Computed values

Within LDA, fcc cobalt metal is found to have a second-order elastic constant C12 of 211.8 GPa, a second-order elastic constant C44 of 181.8 GPa and a largest atomic spin magnetic moment of 1.614 μB. In the lab, it shows a C12 of 160 GPa (298 K) and a C44 of 92 GPa (298 K). In the lab, Co (cubic close-packed (fcc), nanocrystalline, Fm-3m) shows an ordered moment of 1.8 μB (film, 21.6 nm, for Co, 300 K, SQUID magnetometry).
γ-nickel was studied in GGA-PBEsol, where its second-order elastic constant C12 equals 184.7 GPa, its second-order elastic constant C44 equals 147.9 GPa, its largest atomic spin magnetic moment equals 0.616 μB, its Voigt-Reuss-Hill Poisson ratio ν_VRH equals 0.299, its polycrystalline longitudinal sound velocity equals 6.264 km s⁻¹ and its S-wave velocity of the polycrystalline material equals 3.357 km s⁻¹. As measured, Ni (Fm-3m) has a C12 of 147 GPa (cubic, single crystal, 298 K), a C44 of 124.2 GPa (single crystal, 300 K), an ordered moment of 0.6 μB (for Ni, reduced to saturation at 0 K), a Poisson's ratio of 0.32 (fcc, polycrystal), a longitudinal speed of sound of 5.6 km/s (approximate) and a transverse speed of sound of 3 km/s (approximate).
cubic Co3Mn (Pm-3m) was studied in GGA-PBEsol, where its second-order elastic constant C12 equals 114.7 GPa, its second-order elastic constant C44 equals 221.0 GPa, its largest atomic spin magnetic moment equals 2.148 μB, its Voigt-Reuss-Hill Poisson ratio ν_VRH equals 0.157, its polycrystalline longitudinal sound velocity equals 6.535 km s⁻¹ and its S-wave velocity of the polycrystalline material equals 4.167 km s⁻¹. As measured, Co0.75Mn0.25 (alloy, Fm-3m) has an ordered moment of 0.6 μB (for Co, average moment).
bcc elemental iron was studied in GGA-PBE, where its second-order elastic constant C12 equals 144.4 GPa, its second-order elastic constant C44 equals 97.02 GPa and its largest atomic spin magnetic moment equals 2.194 μB. In the lab, it shows a C12 of 135 GPa (α, single crystal, 298 K), a C44 of 116 GPa (α (ferrite), single crystal) and an ordered moment of 2.2 μB (for Fe, neutron scattering).
B2 cobalt monoaluminide (on the lattice of CoFe) was studied in r2SCAN+rVV10, where its second-order elastic constant C12 equals 140.7 GPa, its second-order elastic constant C44 equals 160.4 GPa, its largest atomic spin magnetic moment equals 0.145 μB, its Voigt-Reuss-Hill Poisson ratio ν_VRH equals 0.244, its polycrystalline longitudinal sound velocity equals 7.374 km s⁻¹ and its S-wave velocity of the polycrystalline material equals 4.288 km s⁻¹.
Within GGA-PBE, Co2Si (Fm-3m) is found to have a second-order elastic constant C12 of 138.7 GPa, a second-order elastic constant C44 of 33.09 GPa and a largest atomic spin magnetic moment of 0.284 μB.
tetragonal AgCo (P4/nmm) was studied in GGA-PBE, where its second-order elastic constant C12 equals 76.11 GPa, its second-order elastic constant C13 equals 106.1 GPa, its second-order elastic constant C33 equals 148.1 GPa, its second-order elastic constant C44 equals 59.15 GPa, its largest atomic spin magnetic moment equals 1.748 μB and its direction-averaged ωp equals 6.152 eV.
hexagonal CuCo (P-6m2) was studied in GGA-PBEsol, where its second-order elastic constant C12 equals 173.0 GPa, its second-order elastic constant C13 equals 103.2 GPa, its second-order elastic constant C33 equals 330.3 GPa, its second-order elastic constant C44 equals 54.51 GPa, its largest atomic spin magnetic moment equals 1.587 μB and its Voigt-Reuss-Hill Poisson ratio ν_VRH equals 0.332.
cubic vanadium(IV) oxide (VO2) (Fm-3m) was studied in vdW-DF-cx+U, where its second-order elastic constant C12 equals 104.7 GPa, its second-order elastic constant C44 equals 63.17 GPa, its largest atomic spin magnetic moment equals 1.282 μB, its Voigt-Reuss-Hill Poisson ratio ν_VRH equals 0.314, its polycrystalline longitudinal sound velocity equals 8.885 km s⁻¹ and its S-wave velocity of the polycrystalline material equals 4.623 km s⁻¹.
cubic titanium (Ti) (Im-3m) was studied in r²SCAN, where its second-order elastic constant C12 equals 81.66 GPa, its second-order elastic constant C44 equals 6.86 GPa and its largest atomic spin magnetic moment equals 1.012 μB.
cubic Al2PtTi (Fm-3m) was studied in r²SCAN, where its second-order elastic constant C12 equals 120.0 GPa, its second-order elastic constant C44 equals 92.24 GPa, its largest atomic spin magnetic moment equals 1.458 μB, its Voigt-Reuss-Hill Poisson ratio ν_VRH equals 0.296, its polycrystalline longitudinal sound velocity equals 5.510 km s⁻¹ and its S-wave velocity of the polycrystalline material equals 2.966 km s⁻¹.
tetragonal Co6TiLiC2 (P4/mmm) was studied in GGA-PBEsol, where its second-order elastic constant C12 equals 117.0 GPa, its second-order elastic constant C13 equals 119.9 GPa, its second-order elastic constant C33 equals 384.7 GPa and its second-order elastic constant C44 equals 76.69 GPa.
tetragonal AlCo2Ti (P4/mmm) was studied in GGA-PBEsol, where its second-order elastic constant C12 equals 102.2 GPa, its second-order elastic constant C13 equals 146.0 GPa, its second-order elastic constant C33 equals 271.6 GPa, its second-order elastic constant C44 equals 113.8 GPa, its largest atomic spin magnetic moment equals 0.406 μB and its Voigt-Reuss-Hill Poisson ratio ν_VRH equals 0.287. Measurements on AlCo2Ti (Fm-3m) find an ordered moment of 0.35 μB (for Co).